DFT results

- Ge₂HfNb₂Y [P4mm]: DFT-PBEsol (remark: without LO-TO splitting) highest Γ-point phonon frequency 274 cm-1
- Cu2CdSiSe2Te2 [C2]: PET-MAD-S 1.6 (machine-learned potential) (remark: without LO-TO splitting) highest Γ-point phonon frequency 375 cm-1
- wurtzite BeTe [P6₃mc], pressure: 1 GPa: DFT-HSE06 (remark: without LO-TO splitting) highest Γ-point phonon frequency 524 cm-1; vs measured: BeTe (F-43m): highest zone-centre phonon = 461 cm⁻¹ (film, Raman scattering)
- Cd₂GeO₄ [C2/m]: DFT-r2SCAN (remark: doubtful: two programs disagree under PBEsol; without LO-TO splitting) highest Γ-point phonon frequency 696 cm-1
- HfO₈Sn₃ [C222]: DFT-r2SCAN (remark: without LO-TO splitting) highest Γ-point phonon frequency 781 cm-1
- CoMoRu₄ [R3]: DFT-PBEsol (remark: without LO-TO splitting) highest Γ-point phonon frequency 251 cm-1
- CdIn₄P₄Se [R3m]: DFT-PBEsol (remark: without LO-TO splitting) highest Γ-point phonon frequency 323 cm-1
- chalcopyrite CdSiAs2 [I-42d], +3% shear strain between [110] and [001]: B3LYP+SOC (remark: without LO-TO splitting) highest Γ-point phonon frequency 375 cm-1
- NiRh₅ [P4/mmm], ε_[001] = +2%, uniaxial: DFT-r2SCAN (remark: without LO-TO splitting) highest Γ-point phonon frequency 244 cm-1
- As₃Ga₃NSb [Pmm2]: DFT-r2SCAN (remark: without LO-TO splitting) highest Γ-point phonon frequency 415 cm-1
- CTe2 [Pa-3], at 6 GPa: rev-vdW-DF2 (remark: doubtful: the differences between the cells may be largely numerical noise or rounding; without LO-TO splitting) highest Γ-point phonon frequency 1077 cm-1
- O₅SeTi₆ [P6̄2m], (101̄0) in-plane biaxial strain of +2%, no out-of-plane cell relaxation: DFT-r2SCAN (remark: without LO-TO splitting) highest Γ-point phonon frequency 443 cm-1
- H₄IN phase III: PET-MAD-S 1.6+D3(BJ) (machine-learned potential) (remark: without LO-TO splitting) highest Γ-point phonon frequency 3228 cm-1
- ClFGdI [R3m]: rVV10 (remark: without LO-TO splitting) highest Γ-point phonon frequency 326 cm-1
- Mn [R-3m], -1% biaxial strain in the (0001) plane: DFT-r2SCAN (remark: without LO-TO splitting) highest Γ-point phonon frequency 287 cm-1
- Ag₂FrRbTe₂ [P3̄m1], shear strain of +2.25% between the [112̄0] and [11̄00] directions: PET-MAD-S 1.6 (machine-learned potential) (remark: without LO-TO splitting) highest Γ-point phonon frequency 126 cm-1
- Fr₄Na₄SeTe₃ [I4mm], ε_[110] = +2%, uniaxial: HISS (remark: without LO-TO splitting) highest Γ-point phonon frequency 184 cm-1
- AuNbZr₂ [P4/mmm]: DFT-HSE06 (remark: without LO-TO splitting) highest Γ-point phonon frequency 201 cm-1
- WFeCoSi [F-43m]: BEEF-vdW (remark: without LO-TO splitting) highest Γ-point phonon frequency 288 cm-1
- rhombohedral Sb [R3̄m], ε_biax = +0.5% in the (112̄0) plane: SevenNet-l3i5 (machine-learned potential) (remark: without LO-TO splitting) highest Γ-point phonon frequency 151 cm-1; vs measured: Sb (R-3m): highest zone-centre phonon = 150 cm⁻¹ (at room temperature, by Raman spectroscopy, on crystalline antimony of 99.999% purity)
- As₂Ba₄BrCl [P2/m]: SevenNet-l3i5 (machine-learned potential) (remark: without LO-TO splitting) highest Γ-point phonon frequency 161 cm-1
- Mg₆S₅ [C2/m]: DFT-PBEsol (remark: without LO-TO splitting) highest Γ-point phonon frequency 353 cm-1
- AgI₄Sc [I4̄], pressure: 3 GPa: DFT-r2SCAN (remark: without LO-TO splitting) highest Γ-point phonon frequency 275 cm-1
- SSnTe [C2/m], ε_biax = +0.8% in the (100) plane: rVV10 (remark: without LO-TO splitting) highest Γ-point phonon frequency 249 cm-1